Calculated properties

formula & symmetry & case & method & volume [Å3/atom] & experiment \\
\hline
CsCl-type ScRh & - & - & r²SCAN & 16.5 & volume = 16.45 Å³/atom (diffraction) \\
Fe₉PtSn₂ & Cmmm & +2.4% uniaxial strain along [100] & GGA-PBEsol & 13.0 & - \\
cubic mercury difluoride & - & at 10 GPa & GGA-PBEsol & 13.1 & HgF2 (Fm-3m) at ambient pressure: volume = 14.17 Å³/atom (diffraction) \\
cubic barium zirconium oxide & Pm3̄m & +2% biaxial strain in the (110) plane & GGA-PBE & 15.7 & unstrained BaZrO3 (Pm-3m): volume = 14.73 Å³/atom (diffraction) \\
In6AlAs7 & Cm & +1.6% uniaxial strain along [100] & GGA-PBEsol & 27.5 & - \\
KInBrI & R3m & at 1.5 GPa & GGA-PBE & 38.0 & - \\
Ni₃GeSi₂ & Pmm2 & +1% biaxial strain in the (001) plane & GGA-PBE & 12.5 & - \\
Ga7N3As3Bi & R3m & - & MACE-MPA-0 (machine-learned potential) & 19.7 & - \\
TiPd₂Zn & P4/mmm & - & RPBE & 15.7 & - \\
HfTi7Si8 & Pmmm & - & LDA & 14.2 & - \\
W₄CoAg & R3̄m & - & GGA-PBEsol & 15.9 & - \\
Na₂TaNbSe₆ & Fm3̄m & at 4 GPa & PBE+rVV10L & 24.9 & - \\
Pb₆SSe₃Te₂ & P3m1 & - & GGA-PBEsol & 29.5 & - \\
HgSbSe2 & R-3m & - & GGA-PBEsol & 25.4 & - \\
ScGaAs2 & R-3m & - & GGA-PBEsol & 19.5 & - \\
TaSi2 & Fddd & - & GGA-PBEsol & 14.4 & TaSi2 (P6422): volume = 14.47 Å³/atom (diffraction) \\
neodymium hexaboride (NdB₆) & Pm3̄m & at 2.5 GPa & GGA-PBEsol & 9.7 & NdB6 (Pm-3m) at ambient pressure: volume = 10.05 Å³/atom (diffraction) \\
zinc-blende copper monochloride & - & - & RPBE & 21.4 & volume = 19.90 Å³/atom (diffraction) \\
ReIrCu₂N₆ & R3̄ & at 4 GPa & PET-OMat-S (machine-learned potential) & 10.3 & - \\
CoFe & Cmme & - & PET-OMat-S (machine-learned potential) & 11.4 & CoFe (Pm-3m): volume = 11.66 Å³/atom (diffraction) \\
titanium digermanide (TiGe₂) & P6/mmm & - & r²SCAN & 16.4 & TiGe2 (Fddd): volume = 15.97 Å³/atom (diffraction) \\
In₃GaSe₄ & P3m1 & +0.5% uniaxial strain along [0001] & PBE+D3(BJ) & 28.3 & - \\
lanthanum lutetium oxide (LaLuO₃) & C2/m & -1.5% uniaxial strain along [010] & GGA-PBE & 14.8 & - \\
ScB₅N₆ & P6̄2m & - & PET-OMAD-S+D3(BJ) (machine-learned potential) & 9.2 & - \\
HfNCl & R-3m & - & PET-MAD-S 1.6+D3(BJ) (machine-learned potential) & 17.0 & - \\
Mg3Zn3S5Se & P3m1 & -1.5% uniaxial strain along [11-20] & PET-MAD-S 1.6 (machine-learned potential) & 21.5 & - \\
Cd2Au & I4/mcm & - & r²SCAN & 20.9 & - \\
anatase-type zirconium(IV) oxide & I4₁/amd & - & MACE-MPA-0 (machine-learned potential) & 15.0 & ZrO2 (P21/c): volume = 11.70 Å³/atom (diffraction) \\
tellurium (Te) & Pm3̄m & started as Pmma & r2SCAN+D3(BJ) & 31.7 & Te (P3121): volume = 33.94 Å³/atom (diffraction) \\
Ga₃Zn & Pm3̄m & - & PET-OMat-S (machine-learned potential) & 17.9 & - \\
FePdB & Ima2 & - & PET-OMat-S (machine-learned potential) & 10.7 & - \\
Nb₂CN & Imma & - & PET-OMat-S (machine-learned potential) & 11.3 & - \\